First-principles data

MACE-MPA-0 (machine-learned potential) predicts that Ni9Pd2Co in I4/mmm, #139 (I4/mmm configuration, 67% heteroatomic pairs) has a VRH shear modulus G of 92.49 GPa, a Young's modulus (Voigt–Reuss–Hill average) of 240.9 GPa, a Γ-point frequency of the computational cell's topmost phonon branch of 279.3 cm^-1, a ΔE relative to the P4/mmm configuration of 12.76 meV per atom, a νH of 0.302 and a speed of sound (longitudinal, polycrystalline) of 5.887 km s⁻¹.

PET-MAD-S 1.6 (machine-learned potential) gives BiNa2Cs in Pmmn, #59 (same cell size and shape as RbNa2Bi) (remark: doubtful: it relaxed to a cell whose proportions differ from the given one's by over 8%) a VRH shear modulus G of 5.92 GPa, a Young's modulus (Voigt–Reuss–Hill average) of 15.14 GPa, a νH of 0.278, a speed of sound (longitudinal, polycrystalline) of 2.120 km s⁻¹, a transverse acoustic velocity vT in polycrystalline form of 1.175 km s⁻¹ and a Debye temperature derived from elastic moduli of 116.4 K.

MEAM (force field) predicts that Mn5Fe2Co7 in P4/mmm has a VRH shear modulus G of 45.24 GPa, a Young's modulus (Voigt–Reuss–Hill average) of 125.5 GPa, a C11 of 198.0 GPa, a C12 of 185.0 GPa, a C13 of 174.6 GPa and a C33 of 210.0 GPa.

PET-OMat-S (machine-learned potential) predicts that Cu4AuIr in Pmmm, #47 has a VRH shear modulus G of 44.80 GPa, a Young's modulus (Voigt–Reuss–Hill average) of 123.0 GPa, a νH of 0.373, a speed of sound (longitudinal, polycrystalline) of 4.087 km s⁻¹, a transverse acoustic velocity vT in polycrystalline form of 1.838 km s⁻¹ and a Debye temperature derived from elastic moduli of 259.7 K.

PET-OMat-S (machine-learned potential) predicts that Al8Cu3NiRu4 in Amm2, #38 has a VRH shear modulus G of 79.67 GPa, a Young's modulus (Voigt–Reuss–Hill average) of 204.1 GPa, a νH of 0.281, a speed of sound (longitudinal, polycrystalline) of 6.210 km s⁻¹, a transverse acoustic velocity vT in polycrystalline form of 3.427 km s⁻¹ and a Debye temperature derived from elastic moduli of 479.8 K.

PET-OMat-S (machine-learned potential) gives MoP in P6_3/mmc, #194 a VRH shear modulus G of 130.0 GPa, a Young's modulus (Voigt–Reuss–Hill average) of 319.3 GPa, a νH of 0.228, a speed of sound (longitudinal, polycrystalline) of 7.131 km s⁻¹, a transverse acoustic velocity vT in polycrystalline form of 4.233 km s⁻¹ and a Debye temperature derived from elastic moduli of 572.0 K. As measured, MoP (hexagonal WC-type, P-6m2) has a Debye temperature of 573 K (single crystal, calorimetric, specific heat).

PET-OMat-S (machine-learned potential) predicts that Mn5Co in Amm2 has a VRH shear modulus G of 108.7 GPa, a Young's modulus (Voigt–Reuss–Hill average) of 278.1 GPa, a νH of 0.280, a speed of sound (longitudinal, polycrystalline) of 6.376 km s⁻¹, a transverse acoustic velocity vT in polycrystalline form of 3.525 km s⁻¹ and a Debye temperature derived from elastic moduli of 533.0 K.

EAM (force field) predicts that Cu4CoZr in F-43m, #216 has a VRH shear modulus G of 55.69 GPa, a Young's modulus (Voigt–Reuss–Hill average) of 148.0 GPa, a C11 of 202.4 GPa, a C12 of 114.8 GPa, a C44 of 65.40 GPa and a νH of 0.329.

r2SCAN+rVV10 predicts that MoZrSnSe6 in P312 has a VRH shear modulus G of 21.12 GPa, a Young's modulus (Voigt–Reuss–Hill average) of 53.05 GPa, a C11 of 96.17 GPa, a C12 of 32.43 GPa, a C13 of 17.92 GPa and a C33 of 37.56 GPa.

PET-MAD-S 1.6 (machine-learned potential) gives B2Al3NP4 in R3m, #160 a VRH shear modulus G of 82.15 GPa, a Young's modulus (Voigt–Reuss–Hill average) of 200.0 GPa, a C11 of 215.5 GPa, a C12 of 48.15 GPa, a C13 of 59.55 GPa and a C33 of 314.4 GPa.

PBEsol gives PbTeWO6 in P3, #143 a VRH shear modulus G of 29.57 GPa, a Young's modulus (Voigt–Reuss–Hill average) of 74.89 GPa, a C11 of 142.8 GPa, a C12 of 74.62 GPa and a C13 of 25.52 GPa.

PET-OMAD-S (machine-learned potential) predicts that ZrTe in P-6m2, #187 has a VRH shear modulus G of 64.27 GPa, a Young's modulus (Voigt–Reuss–Hill average) of 158.7 GPa, a C11 of 144.3 GPa, a C12 of 52.17 GPa, a C13 of 81.11 GPa and a C33 of 210.5 GPa.

SevenNet-0 (machine-learned potential) predicts that CuRhLa2Ge4 in Amm2, #38 has a VRH shear modulus G of 20.21 GPa, a Young's modulus (Voigt–Reuss–Hill average) of 56.38 GPa, a νH of 0.395, a speed of sound (longitudinal, polycrystalline) of 3.973 km s⁻¹, a transverse acoustic velocity vT in polycrystalline form of 1.654 km s⁻¹ and a Debye temperature derived from elastic moduli of 203.1 K.

PET-OMat-S (machine-learned potential) predicts that LiRb5SbAs in R3m, #160 has a VRH shear modulus G of 4.93 GPa, a Young's modulus (Voigt–Reuss–Hill average) of 12.96 GPa, a C11 of 22.02 GPa, a C12 of 10.57 GPa, a C13 of 2.96 GPa and a C33 of 27.51 GPa.

MACE-MPA-0 (machine-learned potential) gives SnC2Si13 in P-42m, #111 a VRH shear modulus G of 32.10 GPa, a Young's modulus (Voigt–Reuss–Hill average) of 84.45 GPa, a C11 of 108.2 GPa, a C12 of 67.40 GPa, a C13 of 60.77 GPa and a C33 of 95.42 GPa.

PET-OMat-S (machine-learned potential) predicts that AlNi6Se2 in I4mm, #107 has a VRH shear modulus G of 53.59 GPa, a Young's modulus (Voigt–Reuss–Hill average) of 141.2 GPa, a C11 of 186.9 GPa, a C12 of 99.45 GPa, a C13 of 99.53 GPa and a C33 of 188.1 GPa.

PET-OMat-S (machine-learned potential) gives Cu3AuMg2 in R-3m, #166 a VRH shear modulus G of 33.35 GPa, a Young's modulus (Voigt–Reuss–Hill average) of 89.15 GPa, a C11 of 139.2 GPa, a C12 of 68.37 GPa, a C13 of 63.55 GPa and a C33 of 149.0 GPa.

MACE-MPA-0 (machine-learned potential) gives Ta5Au7 in C2/m a VRH shear modulus G of 53.60 GPa, a Young's modulus (Voigt–Reuss–Hill average) of 147.3 GPa, a νH of 0.374, a speed of sound (longitudinal, polycrystalline) of 3.834 km s⁻¹, a transverse acoustic velocity vT in polycrystalline form of 1.719 km s⁻¹ and a Debye temperature derived from elastic moduli of 222.7 K.

MACE-MPA-0 (machine-learned potential) predicts that Cu3Pt4Cr in I4/mmm, #139 has a VRH shear modulus G of 76.74 GPa, a Young's modulus (Voigt–Reuss–Hill average) of 202.1 GPa, a C11 of 264.5 GPa, a C12 of 147.4 GPa, a C13 of 153.9 GPa and a C33 of 221.4 GPa.

PBEsol gives AlInSbAs in P3m1, #156 a VRH shear modulus G of 26.35 GPa, a Young's modulus (Voigt–Reuss–Hill average) of 68.04 GPa, a C11 of 92.75 GPa, a C12 of 39.52 GPa, a C13 of 28.29 GPa and a C33 of 110.6 GPa.

SevenNet-l3i5 (machine-learned potential) gives B5PAs4 in R3m a VRH shear modulus G of 63.65 GPa, a Young's modulus (Voigt–Reuss–Hill average) of 164.1 GPa, a C11 of 220.6 GPa, a C12 of 89.66 GPa, a C13 of 78.71 GPa and a C33 of 232.5 GPa.

PET-OMat-S (machine-learned potential) predicts that Al3Co8Fe4Si in Pm-3m, #221 has a VRH shear modulus G of 96.53 GPa, a Young's modulus (Voigt–Reuss–Hill average) of 250.1 GPa, a C11 of 277.5 GPa, a C12 of 166.6 GPa, a C44 of 139.9 GPa and a νH of 0.295.

PET-OMAD-S+D3(BJ) (machine-learned potential) gives AuCs5Cl4 in C2/m, #12 a VRH shear modulus G of 6.46 GPa, a Young's modulus (Voigt–Reuss–Hill average) of 17.06 GPa, a νH of 0.321, a speed of sound (longitudinal, polycrystalline) of 2.398 km s⁻¹, a transverse acoustic velocity vT in polycrystalline form of 1.232 km s⁻¹ and a Debye temperature derived from elastic moduli of 121.0 K.

PET-MAD-S 1.6 (machine-learned potential) predicts that YZnAl in Imm2 has a VRH shear modulus G of 52.74 GPa, a Young's modulus (Voigt–Reuss–Hill average) of 125.8 GPa, a νH of 0.193, a speed of sound (longitudinal, polycrystalline) of 5.309 km s⁻¹, a transverse acoustic velocity vT in polycrystalline form of 3.276 km s⁻¹ and a Debye temperature derived from elastic moduli of 393.6 K.